We ran B3LYP on Zr3Ge3N8 (C2) (+1% biaxial strain in the (100) plane) and found that its calculated direct gap Eg,dir is 3.133 eV.
Measurements on CsI (CsCl type, Pm-3m) at ambient pressure find a band gap of 6.1 eV (mostly low-temperature values). We ran HSE06@PBE on CsCl-type CsI (Pm-3m) (at 3 GPa) and found that its calculated direct gap Eg,dir is 4.887 eV.
When SnSi3C4 (P-43m) (-2.4% uniaxial strain along [111]) is calculated with HSE06@PBE, the calculated direct gap Eg,dir is 2.418 eV.
In the lab, ScN (rock-salt, Fm-3m) shows a smallest direct gap of 2.1 eV. When h-ScN (P63/mmc, no. 194) is calculated with HSE06, the calculated direct gap Eg,dir is 2.291 eV.
When ordered Mg0.5Zn0.5WO4 (P2, no. 3) ((001) biaxial strain, ε∥ = +3%, ε⊥ = 0) is calculated with HSE06, the calculated direct gap Eg,dir is 4.355 eV.
We ran r2SCAN on wurtzite H4NF (under +4.5% shear between [1-100] and [0001]) and found that its calculated direct gap Eg,dir is 6.782 eV.
Experiment gives unstrained HfO2 (phase not stated) a smallest direct gap of 5.9 eV. We ran PBE0@PBE on t-HfO2 (under biaxial strain of +2% in the (001) plane) and found that its calculated direct gap Eg,dir is 6.985 eV.
When Ga6P5As (Pmm2, no. 25) ((100) biaxial strain, ε∥ = +1.6%, ε⊥ = 0) is calculated with HSE06@PBE, the calculated direct gap Eg,dir is 1.725 eV.
When Pb3Sn2S2Se3 (R-3m) (+2% biaxial strain in the (10-10) plane) is calculated with BLYP (remark: doubtful: the gap is so narrow that the bands may be crossed or inverted), the calculated direct gap Eg,dir is 0.302 eV.
We ran r2SCAN on SnMgO2 (Cm, no. 8) and found that its calculated direct gap Eg,dir is 2.382 eV.
We ran HSE06@PBE on ordered Ga0.5Al0.5P0.75As0.25 (Amm2, no. 38) (under +3.6% shear between [001] and [010]) and found that its calculated direct gap Eg,dir is 2.060 eV.
We ran HSE06 on Y2OTe2 (P-6m2, no. 187) (-2% uniaxial deformation along [0001]) and found that its calculated direct gap Eg,dir is 1.937 eV.
When InHgAsS3 (Cc, no. 9) (under biaxial strain of +1.5% in the (001) plane) is calculated with PBEsol, the calculated direct gap Eg,dir is 0.956 eV.
When Al3NPAs (P3m1) (+2% biaxial strain in the (0001) plane) is calculated with PBEsol0, the calculated direct gap Eg,dir is 0.796 eV.
When a sheet of Li3InGa2S6 is calculated with HSE06, the calculated direct gap Eg,dir is 3.567 eV.
When AlBP2 (P3m1, no. 156) ((0001) biaxial strain, ε∥ = +2%, ε⊥ = 0) is calculated with HSE06@PBE, the calculated direct gap Eg,dir is 1.615 eV.
Experimentally, MgF2 (P42/mnm) has a band gap of 12.0 eV. We ran r2SCAN on rutile MgF2 (P42/mnm) and found that its calculated direct gap Eg,dir is 7.994 eV.
In experiments on unstrained Si3N4 (c (cubic), Fd-3m), the band gap is 4.8 eV. We ran HSE06@PBE on γ-Si3N4 (under biaxial strain of -1.6% in the (110) plane) and found that its calculated direct gap Eg,dir is 4.571 eV.
We ran LDA on cubic perovskite CsCdF3 (Pm-3m, no. 221) and found that its calculated direct gap Eg,dir is 4.560 eV.
When In2AlSb3 (P3m1, no. 156) is calculated with WC, the calculated direct gap Eg,dir is 0.344 eV.
We ran HSE06 on ordered GeSe0.5Te0.5 (Pmn21, no. 31) and found that its calculated direct gap Eg,dir is 1.035 eV.
When GeBi2Sb2Te7 (P-3m1) is calculated with HSE06@PBE (remark: doubtful: the step to a band edge, which was taken from another method's bands, may not hold here), the calculated direct gap Eg,dir is 0.438 eV.
When YIn2N3 (Immm, no. 71) (under biaxial strain of -0.8% in the (001) plane) is calculated with rSCAN, the calculated direct gap Eg,dir is 0.974 eV.
Experiment gives ZnO (F-43m) a band gap of 3.27 eV (zinc blende). When zinc-blende ZnO is calculated with LDA, the calculated direct gap Eg,dir is 0.686 eV.
When a two-dimensional (2D) nanosheet of PTeAsSe2 (uniaxial ΔL/L0 = +1.5% along the in-plane direction orthogonal to a shortest lattice vector) is calculated with HSE06 (remark: doubtful: the step to a band edge, which was taken from another method's bands, may not hold here), the calculated direct gap Eg,dir is 0.658 eV.
Experiment gives MgTi2O5 (Cmcm) at ambient pressure a band gap of 3.6 eV (298 K). We ran PBEsol on pseudobrookite-type MgTi2O5 (pressure: 6 GPa) and found that its calculated direct gap Eg,dir is 2.876 eV.
We ran rev-vdW-DF2 on ordered MoSe0.5Te1.5 (P-6m2, no. 187) (under biaxial strain of -1% in the (0001) plane) and found that its calculated direct gap Eg,dir is 0.689 eV.
When unstrained BaSe (NaCl type, Fm-3m) is measured, the smallest direct gap is 3.66 eV (single crystal, 2 K, direct gap at X point). We ran r2SCAN on BaSe (Fm-3m) (on the lattice of BaS) and found that its calculated direct gap Eg,dir is 2.330 eV.
We ran PBE on In2GaAlS6 (P-6m2) and found that its calculated direct gap Eg,dir is 0.207 eV.
When Nb2O5 (orthorhombic, Pbam) is measured, the band gap is 3.5 eV. We ran GLLB-SC on Nb2O5 (I4/mmm, no. 139) and found that its calculated direct gap Eg,dir is 2.984 eV.
When Cu2O (Pn-3m) is measured, the band gap is 2.2 eV (0 K). We ran GW (G0W0@PBE) on cuprite Cu2O and found that its calculated direct gap Eg,dir is 1.251 eV.
As measured, unstrained BaZr0.5Sn0.5O3 (alloy, Pm-3m) has a band gap of 4.2 eV (UV-vis diffuse reflectance at room temperature). When Ba2ZrSnO6 (P4/mmm, no. 123) (under biaxial strain of +3% in the (100) plane) is calculated with r2SCAN, the calculated direct gap Eg,dir is 2.638 eV.